DFT results

PBEsol+SOC predicts that the sodium manganese tin telluride Na2MnSnTe4 (No. 81) has a max. atomic spin moment m_s of 4.030 Bohr magnetons and a largest absolute orbital contribution to an atom's magnetic moment of 0.049 Bohr magnetons.
LDA+U predicts that the manganese lead oxide MnPb3O8 (No. 166) has a max. atomic spin moment m_s of 3.189 Bohr magnetons.
HSEsol predicts that the potassium molybdenum bromide KMoBr6 (No. 166) has a max. atomic spin moment m_s of 0.925 Bohr magnetons.
WC predicts that K2MnCl4Br2 (No. 139) (+2.4% uniaxial strain along [001]) has a max. atomic spin moment m_s of 2.936 Bohr magnetons.
r2SCAN gives the barium iridium oxide Ba3IrO6 (No. 12) (-1.2% biaxial strain in the (010) plane) a max. atomic spin moment m_s of 1.651 Bohr magnetons, an E_strained − E_unstrained of 2.672 meV atom⁻¹ and a mean in-plane stress σ_∥ (positive = tensile) of -1.970 GPa.
AM05+SOC predicts that CuSiO3 (Pmma) (-2.4% biaxial strain in the (001) plane, other dimensions held) (remark: not the ground state) has a max. atomic spin moment m_s of 0.625 Bohr magnetons and a largest absolute orbital contribution to an atom's magnetic moment of 0.064 Bohr magnetons.
HSE06 predicts that CrGeF4 (No. 15) (at 3 GPa) (remark: doubtful: two programs disagree under PBEsol) has a max. atomic spin moment m_s of 3.307 Bohr magnetons.
PBEsol+SOC gives BiGa2FeO6 (R3) (remark: not the ground state) a max. atomic spin moment m_s of 3.938 Bohr magnetons and a largest absolute orbital contribution to an atom's magnetic moment of 0.025 Bohr magnetons.
HSE06 gives the bismuth iron oxide BiFeO3 (No. 161) (remark: not the ground state) a max. atomic spin moment m_s of 4.255 Bohr magnetons. In experiments on it, the ordered moment is 3.9 μB (for Fe, give or take 0.2, including the spin that spreads onto neighbouring oxygen, at 5 K, by inelastic neutron scattering, on a single crystal).
PBEsol predicts that the potassium ruthenium oxide KRuO3 (No. 14) (remark: doubtful: the cell isn't fully relaxed) has a max. atomic spin moment m_s of 0.110 Bohr magnetons.
r2SCAN gives the potassium nickel oxide K4NiO4 (No. 12) (spins ferromagnetic) a max. atomic spin moment m_s of 0.964 Bohr magnetons.
r2SCAN+rVV10 gives the tin nickel fluoride Sn2NiF6 (No. 147) (spins alternating (10-10) planes) a max. atomic spin moment m_s of 1.747 Bohr magnetons and a relative energy E_rel (FM-initialized state taken as zero) of -0.42 meV per Ni atom.
PBEsol+SOC gives the strontium rhenium fluoride SrReF6 (No. 166) (on the lattice of BaReF6) a max. atomic spin moment m_s of 2.371 Bohr magnetons and a largest absolute orbital contribution to an atom's magnetic moment of 0.119 Bohr magnetons.
optPBE-vdW predicts that intermetallic NpAl3 (No. 221) has a max. atomic spin moment m_s of 3.781 Bohr magnetons. As measured, NpAl3 (Pm-3m) has an ordered moment of 1.3 μB (polycrystal, for Np, neutron diffraction and 237Np Mössbauer spectroscopy).
PBEsol gives ReOF4 (No. 15) a max. atomic spin moment m_s of 0.863 Bohr magnetons.
HSE06 predicts that the lanthanum nickel oxide La2NiO4 (No. 64) (remark: doubtful: the run may have ended in a false, metastable or unconverged electronic or spin state) has a max. atomic spin moment m_s of 0.491 Bohr magnetons. Measurements on it find an ordered moment of 1.7 μB (for Ni, roughly, by neutron diffraction).
r2SCAN predicts that Cs2MnF2Br4 (I4/mmm) has a max. atomic spin moment m_s of 3.025 Bohr magnetons.
r2SCAN predicts that intermetallic SrMnSn (No. 129) (at 0.5 GPa) has a max. atomic spin moment m_s of 4.133 Bohr magnetons.
AM05 predicts that the magnesium manganese fluoride MgMnF6 (No. 149) has a max. atomic spin moment m_s of 2.652 Bohr magnetons.
PBEsol predicts that Mg6RuS6O2 (No. 139) has a max. atomic spin moment m_s of 1.054 Bohr magnetons.
PBEsol gives FeSbO4 (I41md) (-1.2% biaxial strain in the (001) plane) (remark: doubtful: the result may have an error that comes from the set-up or the analysis) a max. atomic spin moment m_s of 3.622 Bohr magnetons.
PBEsol+U predicts that the vanadium gallium fluoride VGaF3 (No. 221) (+2% biaxial strain in the (001) plane, other dimensions held) has a max. atomic spin moment m_s of 2.749 Bohr magnetons.
PBEsol predicts that Ni2VPO7 (No. 8) (spins parallel) has a max. atomic spin moment m_s of 1.539 Bohr magnetons.
MVS predicts that the iron nickel fluoride FeNiF6 (No. 148) has a max. atomic spin moment m_s of 4.008 Bohr magnetons.